First-principles data

A 2D form of Pt3S2Se4 was studied in AM05 (remark: doubtful: it includes the strain energy of another functional's geometry), where its heat of formation equals -0.3 eV per atom.
Within r2SCAN, LaYBi2 (space group R-3m) is found to have a heat of formation of -1.2 eV per atom.
Within SG4, Hf3Zr2Nb2N7 (space group R3m) (remark: doubtful: it includes the strain energy of another functional's geometry) is found to have a heat of formation of -1.7 eV per atom.
Within PET-MAD-S 1.6 (machine-learned potential), La4AsTe3 (space group R-3m) is found to have a heat of formation of -1.9 eV per atom.
Within PBEsol, YPd2Au8 (space group C2/m) is found to have a heat of formation of -0.3 eV per atom.
Within HSE06, SrZnO2 (space group Cmcm) is found to have a heat of formation of -2.1 eV per atom.
Within SCAN+rVV10, Co3Cu3Ni2 (space group P2/m) (remark: doubtful: it includes the strain energy of another functional's geometry) is found to have a heat of formation of 0.1 eV per atom.
CaYCu2Ga4 (space group Amm2) was studied in HSE06 (remark: doubtful: it includes the strain energy of another functional's geometry), where its heat of formation equals -0.5 eV per atom.
Within HSE06, CuAg2InP2O8 (space group C2/m) is found to have a heat of formation of -1.7 eV per atom.
SnSeS (space group Pc) was studied in SevenNet-l3i5+D3(BJ) (machine-learned potential), where its heat of formation equals -0.3 eV per atom.
Within MACE-MPA-0 (machine-learned potential), LaRhNiSi2 (space group P4/nmm) is found to have a heat of formation of -1.0 eV per atom.
Experiment gives ZnO (zincite, P63mc) a formation enthalpy of -348.3 kJ/mol (298 K). ZnO (space group I4/m) was studied in HSE06, where its heat of formation equals -1.5 eV per atom.
PtTe (space group P42/mmc) was studied in optB88-vdW (remark: doubtful: it includes the strain energy of another functional's geometry), where its heat of formation equals 0.0 eV per atom.
In the lab, YZn3 (Pnma) shows a formation enthalpy of -158.2 kJ/mol, or -0.4099 eV/atom (powder, 298 K, zinc vapour pressure by dew point). Within r2SCAN, YZn3 (space group Pnma) is found to have a heat of formation of -0.4 eV per atom.
CrPtNi3 (space group C2/m) was studied in r2SCAN (remark: doubtful: a missing or small moment may come from starting with too little spin, or none), where its heat of formation equals 0.0 eV per atom.
Within HSE06, Ru2PdNiSiGe3 (space group Cm) is found to have a heat of formation of -0.5 eV per atom.